* TiPd₃ (Pmmn, No. 59): DFT-PBEsol formation energy per atom -0.64 eV atom⁻¹ [expt.: TiPd3 (P63/mmc): formation enthalpy = -0.6737 eV/atom (powder, direct synthesis calorimetry)]
* ZrSn₂S₄Se₂ (C2/m, No. 12): r²SCAN+rVV10 calculated direct band gap 0.897 eV
* Fe₃Pt₂ (P-3m1, No. 164): mBEEF (remark: doubtful: it includes the strain energy of another functional's geometry) formation energy per atom -0.05 eV atom⁻¹
* KAgMnCl₆ (P312, No. 149): DFT (r2SCAN) (remark: doubtful) directional harmonic mean hole mass ⟨1/mh*⟩⁻¹ 4.458 m₀
* Au2Cu (Cmcm): rMS-RPBEl calculated Eg 0.00 eV
* AuCN (R3m, No. 160): rev-vdW-DF2 directional harmonic mean hole mass ⟨1/mh*⟩⁻¹ 1.453 m₀, c11 14.65 GPa, c12 4.59 GPa, c13 6.83 GPa, c33 647.8 GPa
* PbCu₂SiTe₄ (I222, No. 23), on the lattice of BaCu2SiTe4: DFT (r2SCAN) mean nearest-neighbour distance 2.625 angstrom, average distance from the Pb site to its 8 nearest neighbors 3.616 angstrom
* InNbF₈ (Amm2, No. 38): PET-MAD-S 1.6+D3(BJ) (machine-learned potential) minimum optical phonon frequency ω_min at the Γ point (imaginary modes negative) 50.78 cm^-1
* C₇H₈O₂Te (P-1, No. 2), at 4 GPa: r²SCAN+D3(BJ) effective mass of electrons 1.49 m₀
* LiIO₃ (P6₃, No. 173), +2% uniaxial strain along [0001], other dimensions held: DFT-PBEsol low-frequency dielectric constant 8.7 [expt.: unstrained LiIO3 (P63): static permittivity = 6.6 (for longitudinal-wave transducer element)]
* Mn5Ru (Amm2): DFT (LDA) V/N 10.6 Å3/atom
* C₁₆H₁₆N₂S₄ (P-1, No. 2): r²SCAN+D3(BJ) V/N 10.6 Å3/atom
* hexagonal-diamond Ge (P6₃/mmc, No. 194), +3% biaxial strain in the (11-20) plane: MS-PBEl V/N 24.4 Å3/atom [expt.: unstrained Ge (Fd-3m): volume = 22.63 Å³/atom (298 K, diffraction)]
* C₁₄H₁₂O₈S₄ (P-1, No. 2): r²SCAN+D3(BJ) unit cell dimension a 6.854 angstrom, lattice parameter b 7.762 angstrom, c-axis length 8.378 angstrom, theoretical density 1.724 g/cm3, mean nearest-neighbour distance 1.249 angstrom, distance from hydrogen to the closest atom in its first coordination shell 1.086 angstrom [expt.: a = 6.867, b = 7.878, c = 8.434 Å (single crystal, 100 K, single-crystal X-ray diffraction, on the paper's own axes)]
* NbIrGa5 (P4/mmm), at 10 GPa: hybrid DFT (HSE06) calculated Eg 0.00 eV
* Pd2P (Cmc21): MACE-MPA-0 (machine-learned potential) minimum optical phonon frequency ω_min at the Γ point (imaginary modes negative) 45.28 cm^-1
* W₂Ru₅Ni (Amm2, No. 38): DFT (r2SCAN) V/N 13.7 Å3/atom
* ordered Mg₀.₂₅Hg₀.₇₅Se (R3m, No. 160): PET-OMAD-S (machine-learned potential) (remark: without LO-TO splitting) maximum zone-center phonon frequency (no LO-TO splitting) 277 cm^-1
* Zn₃HfRh₈ (P3m1, No. 156): BEEF-vdW V/N 15.9 Å3/atom
* Ti₃NbSi₂ (Fmm2, No. 42): PET-OMat-S (machine-learned potential) V/N 15.8 Å3/atom
* NiPd₂Sn₄ (Cm, No. 8), -1.5% biaxial strain in the (010) plane: hybrid DFT (HSE06) calculated Eg 0.00 eV
* SbN9 (R-3): MVS (remark: doubtful) directional harmonic mean hole mass ⟨1/mh*⟩⁻¹ 1.658 m₀
* CSi₄ (I-4m2, No. 119): DFT (r2SCAN) theoretical density 2.623 g/cm3, mean nearest-neighbour distance 2.125 angstrom, unit cell dimension a 3.519 angstrom, c-axis length 25.43 angstrom, average distance from the C site to its 4 nearest neighbors 2.026 angstrom
* ordered Zn₀.₈Hg₀.₂S₀.₈Te₀.₂ (Cm, No. 8): Stillinger-Weber (force field) incompressibility 84 GPa